## Mg5HgSe4Te2 (space group P3m1)
SevenNet-0 (machine-learned potential) results
lowest ω_opt(Γ) (< 0 if imaginary): 20.46 cm⁻¹

## Al6CdZn2W3 (space group Fmmm, #69)
AM05 results
calculated band gap Eg: 0.00 eV

## CaCuAs (space group P63/mmc)
r2SCAN+D3(BJ) results
remark: doubtful: it includes the strain energy of another functional's geometry
enthalpy of formation: -0.95 eV atom⁻¹

## TlGeSbCl6 (space group P312, #149)
WC results
effective mass of electrons: 0.51 m0

## IrTi (space group Cmmm, #65)
vdW-DF results
DOS within ~0.4 eV of EF: 0.837 states/eV per atom

## Zn3MgTe4 (space group P-43m, #215)
DD-RSH-CAM results
calculated smallest direct gap: 2.714 eV
observed: Zn3MgTe4 (alloy, F-43m): band gap 2.4 eV (UV-vis-NIR transmittance)

## TaLi7O6 (space group R3, #146), +1.2% uniaxial strain along [0001]
HSE06 results
calculated smallest direct gap: 6.320 eV

## Al2InN3 (space group P3m1, #156), +1.5% uniaxial strain along [0001]
r²SCAN results
atomic volume: 12.2 A^3/atom

## RbAuClF2 (space group C2/m)
r²SCAN results
mean nearest-neighbour (NN) distance of rubidium for a coordination number of 9: 3.144 angstrom

## Bi2InO4F (space group C2/m)
SevenNet-0 (machine-learned potential) results
remark: without LO-TO splitting
highest phonon wavenumber at q = 0 (without LO–TO splitting): 477 cm⁻¹

## HfTeHI (space group Cm, #8)
HSEsol results
calculated band gap Eg: 1.97 eV

## wurtzite ZnS (space group P63mc), +2.4% uniaxial strain along [11-20]
Stillinger-Weber (force field) results
atomic volume: 19.9 A^3/atom
observed: unstrained ZnS (P63mc): volume 19.81 Å³/atom (diffraction)

## CdK2SiSe4 (space group I-42m, #121)
PET-OMAD-S (machine-learned potential) results
enthalpy of formation: -0.86 eV atom⁻¹

## AlTi2O (space group P6_3/mmc, #194)
MACE-MPA-0 (machine-learned potential) results
lowest ω_opt(Γ) (< 0 if imaginary): 102.8 cm⁻¹

## In4AsP2Te (space group Cmmm, #65)
rev-vdW-DF2 results
remark: without LO-TO splitting
highest phonon wavenumber at q = 0 (without LO–TO splitting): 186 cm⁻¹

## BiY2O2 (space group I4/mmm, #139), +4.5% uniaxial strain along [100]
r²SCAN results
remark: doubtful: the k-mesh, or the interpolation on it, may be too coarse; without LO-TO splitting
highest phonon wavenumber at q = 0 (without LO–TO splitting): 531 cm⁻¹

## Al2CuCo3 (space group P4mm, #99)
OFR2 results
DOS within ~0.2 eV of EF: 0.624 states/eV per atom
spin polarization near the Fermi level: -34.25 %
maximum site-projected spin moment: 1.469 μB

## PbTiMg2 (space group C2/m, #12)
PBEsol results
DOS within ~0.4 eV of EF: 0.722 states/eV per atom

## ZnAgPd2 (space group P4/mmm, #123), on the lattice of Au2AgZn
r²SCAN results
ρ0 × λ (∥ c): 11.97 10⁻¹⁶ Ω m²

## Rh2B3 (space group P63/mmc)
PET-OMat-S (machine-learned potential) results
remark: without LO-TO splitting
highest phonon wavenumber at q = 0 (without LO–TO splitting): 631 cm⁻¹

## Y3CuSi2Al3 (space group P-62m)
r²SCAN results
enthalpy of formation: -0.69 eV atom⁻¹

## BiAlGaSb (space group Cc, #9), +1.5% shear strain between [001] and [010]
r²SCAN results
lowest ω_opt(Γ) (< 0 if imaginary): 48.43 cm⁻¹

## CuBS2 (space group I-42d, #122)
PET-OMAD-S (machine-learned potential) results
atomic volume: 13.8 A^3/atom

## W2IrCo (space group P4/mmm)
r2SCAN+SOC results
DOS within ~0.2 eV of EF: 0.555 states/eV per atom
⟨vF⟩: 5.259 10⁵ m/s

## VF3 (space group Pm-3m, #221)
PBEsol results
atomic volume: 14.1 A^3/atom
observed: VF3 (R-3c): volume 12.95 Å³/atom (diffraction)

## PdPtAg10 (space group C2/m)
optB88-vdW results
remark: doubtful: it includes the strain energy of another functional's geometry
enthalpy of formation: -0.01 eV atom⁻¹

## CdZnZrLu (space group I4/mmm, #139)
r2SCAN+SOC results
atomic volume: 21.1 A^3/atom

## GaPOS3 (space group P1, #1), +2.4% uniaxial strain along [001], other dimensions held
PBEsol results
elastic strain energy: 1.650 meV per atom
uniaxial stress σ (positive in tension): 1.065 GPa

## Sc3YO8 (space group Cm, #8), +1.6% biaxial strain in the (010) plane
WC results
calculated smallest direct gap: 3.284 eV

## TlY2RbS4 (space group P-6m2, #187)
r²SCAN results
hole effective mass (harmonic mean over directions): 1.020 m0

## merenskyite (PdTe2), -2% uniaxial strain along [11-20]
rev-vdW-DF2 results
calculated band gap Eg: 0.00 eV
observed: unstrained PdTe2 (P-3m1): band gap 0 eV (a metal, no gap)

## AgLi3Br3I (space group Cm, #8)
optB88-vdW results
effective mass of electrons: 0.37 m0